First-principles data

beta-Ga2O3, (100) facet, 18.2 Å thick; DFT (LDA); electron affinity: 5.68 eV; vs measured: electron affinity = 4 eV (single crystal, (100) face, photoemission spectroscopy)
SnPt2S2Se4 (space group C2), sheet, 1 layer; DFT-PBEsol; electron affinity: 4.26 eV
corundum-type In2O3 (space group R-3c), (0001) facet, 4.9 Å thick; DFT-r2SCAN; electron affinity: 4.05 eV; vs measured: In2O3 (Ia-3): electron affinity = 4.5 eV
InN, film, in (10-10) orientation,, ca. 12 Å thick; DFT-r2SCAN; electron affinity: 4.90 eV
SrCaH4, (010) film, about 14 Å thick (on the ordered crystal's own axes), with Cl for the outermost H; DFT (LDA); electron affinity: 2.78 eV
trigonal CaP2Zn2 (space group P-3m1), (11-20) facet, 8.0 Å thick; WC; electron affinity: 2.91 eV
Cl18Pb2SiZn3, atomically thin sheet; HSE06@PBE; electron affinity: 5.98 eV
beta-N4Si3, (0001) facet, 4.4 Å thick; HSE06@PBE; electron affinity: 4.07 eV; vs measured: N4Si3 (amorphous): electron affinity = 2.1 eV
orthorhombic HInO2 (space group Pmn2_1), (100) facet, 10.0 Å thick; PBE+D4; electron affinity: 4.97 eV
trigonal HgSeTeZn (space group P3m1), (11-20) facet, 10.8 Å thick; SCAN; electron affinity: 4.53 eV
sapphire (Al2O3), (0001) facet, 8.7 Å thick; HSE06@PBE; electron affinity: 1.42 eV; vs measured: Al2O3 (phase not stated): electron affinity = 1.35 eV
rutile-type O2Si, (110) facet, 15.0 Å thick; HSE06@PBE; electron affinity: 3.47 eV; vs measured: O2Si (phase not stated): electron affinity = 0.9 eV